Ti8Hg6PbSrO24 (#146) was studied in r2SCAN with the gap of HSE06, with independent particles, where its film's extinction coefficient k at 633 nm equals 0.00 and its film's refractive index n at 633 nm equals 2.51. Experimentally, CrO2 (P42/mnm) has a density of 4.8 g/cm³ (powder) and a cohesive energy of 5.16 eV per atom. chromium dioxide (#60) was studied in r2SCAN, where its density equals 5.00 g/cm³, its energy above competing phases equals 36 meV/atom, its cohesive energy equals 5.21 eV/atom and its states at Fermi level equals 0.22 per eV per atom. a (011)-oriented hafnium titanate surface (#60) was studied in r2SCAN, where its surface energy equals 1.24 J/m². Sr6Tl2Ga9Al6Ge31 (R32) was studied in r2SCAN, where its formation energy equals -0.21 eV per atom. Rh2CaP2 (#139) (spin-orbit: if heavy) was studied in r2SCAN, where its logarithmic mean energy of the phonons that couple in r2SCAN, with any correction for spin-orbit coupling equals 23.9 meV, its London penetration depth without defects in r2SCAN, with any correction for spin-orbit coupling equals 84 nm, its coherence length without defects in r2SCAN, with any correction for spin-orbit coupling equals 80 nm, its spread of the superconducting gap over the Fermi surface in r2SCAN, with any correction for spin-orbit coupling equals 61 % and its product of λ and the phonons' mean square energy in r2SCAN, with any correction for spin-orbit coupling equals 492 meV². The (10-11) surface of PbTa2O6 (R-3m) was studied in r2SCAN, where its surface energy equals 1.13 J/m². Within harmonic phonons (r2SCAN+U, with PBEsol+U's Born charges), Mn2SrO3 (#71) is found to have a lowest optical phonon at Γ (negative if imaginary) by r2SCAN+U of 94 cm⁻¹, a highest phonon at Γ without the LO shift by r2SCAN+U of 556 cm⁻¹, a lowest phonon among the waves that double the cell (negative if imaginary) by r2SCAN+U of 60 cm⁻¹, a most imaginary phonon (negative, or 0 if there is none) by r2SCAN+U of 0 cm⁻¹, a top of the phonon spectrum by r2SCAN+U of 620 cm⁻¹ and a mean phonon frequency by r2SCAN+U of 262 cm⁻¹. Within linear response in r2SCAN, tetrapalladium sulfide (#114) is found to have an electron-phonon coupling λ of 0.36. Mg2TeI2 (#160) was studied in HSE06+D3, where its theoretical least direct gap equals 3.30 eV, its density equals 4.89 g/cm³ and its energy above competing phases equals 10 meV/atom. Within r2SCAN+rVV10, a (001)-oriented OsLaGe3 surface (#107) is found to have a surface energy of 1.45 J/m². Within r2SCAN+rVV10, Ba3CeTe7 (Imm2) is found to have a formation energy of -1.53 eV per atom. titanite-type CaGe2O5 (#15) was studied in HSE06, where its theoretical least direct gap equals 4.75 eV. Within r2SCAN, TlPN2 (#122) is found to have a volume of 13.0 Å³ per atom. PtSr (#194) was studied in r2SCAN+rVV10, where its net magnetic moment equals 0.00 μB per atom. Ta3B2 (#65) was studied in r2SCAN, where its formation energy equals -0.71 eV per atom. In the lab, Ga (Cmce) shows a band gap of 0 eV (a metal, no gap). Within r2SCAN, gallium (#58) is found to have a theoretical band gap of 0.00 eV. Within Meep, on r2SCAN, SnCoMn (#63) (gap: HSE06) is found to have a mask's difference in best focus between two pitches of 8.5 nm and a contrast of the mask's dense lines of 93.5 %. VCuLi2Se4 (#111) was studied in r2SCAN, where its shear modulus equals 8 GPa and its Young's modulus equals 19 GPa. Y3Ag2AuTe6 (P31m) (temperature: 900, bands: hse06, carriers: holes, doping: 19) was studied in strained cells' levels (r2SCAN, without spin-orbit coupling), where its holes' deformation potential equals 2.0 eV. HfNi2S4 (#88) was studied in Meep, on r2SCAN with the gap of HSE06, where its wire-grid extinction ratio at 248 nm equals 45.9 dB and its wire-grid transmittance at 248 nm equals 38 %. Hf2CO (R-3m) was studied in r2SCAN, where its shear modulus equals 124 GPa and its Young's modulus equals 314 GPa. Within r2SCAN's bands fitted to HSE06's (with spin-orbit coupling), Sr6GeN2Se (#31) (temperature: 600, bands: hse06, carriers: holes, doping: 19) is found to have a band gap of the bands used, in HSE06 with spin-orbit coupling of 0.78 eV. Within Boltzmann equation in PET-MAD, on a structure that the potential relaxed and DFT didn't, Cu3Co2GaO6 (R-3c) (temperature: 300) is found to have a share of the lattice thermal conductivity that is tunnelling between modes at 300 K by the Boltzmann equation in a learned potential of 1.23 %, a share of the heat-carrying phonons' scattering that is by four-phonon collisions at 300 K by the Boltzmann equation in a learned potential of 11.9 %, a free path beyond which half of the heat is carried at 300 K by the Boltzmann equation in a learned potential of 319.0 nm, a lattice thermal conductivity along a at 300 K by the Boltzmann equation in a learned potential of 34.10 W/(m K), a lattice thermal conductivity along b at 300 K by the Boltzmann equation in a learned potential of 34.10 W/(m K) and a lattice thermal conductivity along c at 300 K by the Boltzmann equation in a learned potential of 41.75 W/(m K). Within Boltzmann equation in r2SCAN, InZn2PN4 (#31) is found to have a share of the lattice thermal conductivity that is tunnelling between modes at 300 K by the Boltzmann equation in r2SCAN of 0.53 %, a ratio of the best direction's lattice thermal conductivity to the worst's at 300 K by the Boltzmann equation in r2SCAN of 1.33, a lattice thermal conductivity in its worst direction at 300 K by the Boltzmann equation in r2SCAN of 23.62 W/(m K), a mean width of the phonons, as a share of their frequency, in r2SCAN at 300 K of 0.9 % and a mean lattice thermal conductivity in r2SCAN at 300 K of 28.81 W/(m K).